We ran GGA-PBEsol on Al₄N₃P (space group P3m1) and found that its average DOS within approximately ±0.4 eV of the Fermi level is 0.075 states/eV per atom.

When Ag substituting for Ni in PtNi2 (space group P-3m1) (under -3% of biaxial strain in the (0001) plane ({111} on the underlying cubic axes), 5.56% Ag) is calculated with GGA-PBEsol, the a is 2.550 Å, the lattice parameter c is 6.377 Å, the mean distance between the dopant and its 12 nearest neighbours is 2.603 Å and the ΔV/V (per-atom volumes) is 1.359 %.

We ran PET-OMat-S (machine-learned potential) on SnGeSi (11-20) (space group P3m1) (slab thickness 6.2 Å, H-passivated) and found that its excess energy per unit surface area vs. the bulk and free H₂ molecules is 0.173 J m⁻².

When In₄Ga₄P₂SbAs₅ (space group Fmm2) is calculated with GGA-PBE, the alloy formation enthalpy from the Pmm2 parent compounds In₂Ga₂PAs₃ and In₂Ga₂PSb₃ is 6.314 meV atom⁻¹.

We ran HSE on Ga substituting for Sn in ZrSnS2Se2 (space group P3m1) (1 in 4) (remark: doubtful) and found that its total spin moment per cell is 0.000 μ_B and its max. atomic spin moment ms is 0.001 μ_B.

We ran PBEsol+D3 on SnSi₃S₄Se₄ (space group P1) (remark: doubtful) and found that its harmonic average of the effective mass of holes over crystal directions is 1.366 mₑ.

When GeSiO₄ (001) (space group C2) (film thickness 12.7 Å) is calculated with GGA-PBEsol, the ionisation energy is 8.13 eV.

When Ba₂SrZr₂SnO₉ (space group Cmmm) is calculated with rigid-ion Morse (force field), the Voigt–Reuss–Hill shear modulus is 98.31 GPa, the Young's modulus (Voigt–Reuss–Hill average) is 247.5 GPa, the maximum zone-centre vibrational frequency of the computational cell is 858.9 cm⁻¹, the ν (Hill average) is 0.259, the polycrystalline P-wave velocity is 6.969 km/s and the aggregate shear-wave velocity VS is 3.977 km/s.

We ran MACE-MPA-0 (machine-learned potential) on Ag₃Cu₃Sn₂ (space group Pmm2) and found that its formation energy is 0.06 eV per atom.

When rocksalt indium nitride (space group Fm-3m) is calculated with GGA-PBE, the cell volume per atom is 13.3 Å³ per atom. In the lab, InN (P63mc) shows a volume of 15.39 Å³/atom (diffraction).

When a neutral Hf vacancy in Hf2CN (space group R-3m) (28-atom cell, from the pure elements) is calculated with GGA-PBE (remark: doubtful: it includes the strain energy of another functional's geometry), the energy of formation is 5.07 eV.

When rhenium (0001) (space group P6₃/mmc) (film thickness 11.2 Å) is calculated with WC, the average DOS within approximately ±0.2 eV of the Fermi level is 0.592 states/eV per atom.

We ran r²SCAN on ThRhAl (space group P-62m) and found that its average DOS within approximately ±0.4 eV of the Fermi level is 0.613 states/eV per atom.

We ran LDA on the point defect Cu_Au in A15 Nb₃Au (sublattice concentration 1/8) and found that its average DOS within approximately ±0.4 eV of the Fermi level is 1.154 states/eV per atom.

We ran PET-MAD-S 1.6 (machine-learned potential) on SnSi₂C₃ (100) (space group Imm2) (film thickness 8.1 Å) and found that its surface energy is 2.44 J m⁻².

We ran GGA-PBEsol on the point defect Cu_Co in CoNi₃Al₄ (space group R-3m) (sublattice concentration 1/4) and found that its a is 4.046 Å, its lattice parameter c is 19.82 Å, its mean distance between the dopant and its 8 nearest neighbours is 2.510 Å and its ΔV/V (per-atom volumes) is 0.783 %.

When Ni₄SiGe₃ (space group Pm) is calculated with r²SCAN, the average DOS within approximately ±0.4 eV of the Fermi level is 0.300 states/eV per atom.

When the (10-10) surface of InGaAl2O6 (space group P-3m1) (8.2 Å film) is calculated with GGA-PBEsol, the conduction band minimum below the vacuum level is 4.39 eV.

We ran GGA-PBE on sodium bismuth titanate (space group R3) and found that its calculated maximum gap around the Fermi energy is 2.855 eV and its calculated energy gap between occupied and unoccupied states is 2.855 eV. Experiment gives Na0.5Bi0.5TiO3 (alloy, R3c) an optical gap of 3.03 eV (ceramic, UV-visible).

When the point defect As_S in KYS₂ (space group R-3m) (doped with 7.14% arsenic) is calculated with r2SCAN0, the calculated energy gap between occupied and unoccupied states is 2.042 eV, the total spin moment per cell is 1 μ_B and the max. atomic spin moment ms is 0.355 μ_B.

When the point defect V_P⁰ in palladium thiophosphate (space group P-3m1) (periodic cell with 26 atoms) is calculated with PBE+D3(BJ), the mean outward relaxation of the nearest neighbours around the defect is -0.461 Å and the displacement d_max of the most displaced host atom is 1.553 Å.

We ran GGA-PBEsol on the point defect Al_Ge in beta-germanium nitride (sublattice concentration 1/12) and found that its a is 8.077 Å, its lattice parameter c is 3.074 Å, its mean distance between the dopant and its 4 nearest neighbours is 1.851 Å and its ΔV/V (per-atom volumes) is 0.358 %.

When the (10-10) surface of RhPt (space group R-3m) (5.5 Å film) is calculated with GGA-PBE (remark: doubtful: it includes the strain energy of another functional's geometry), the surface energy is 2.00 J m⁻².

We ran HSE06@PBE on a 2D sheet of Ga₂TeSe (space group R3m) (1-layer) and found that its calculated smallest valence-to-conduction band gap at the same k-point is 1.892 eV. When GaTe0.5Se0.5 (alloy, monoclinic, C2/m) is measured, the band gap is 1.8 eV (nanostructure, photoluminescence).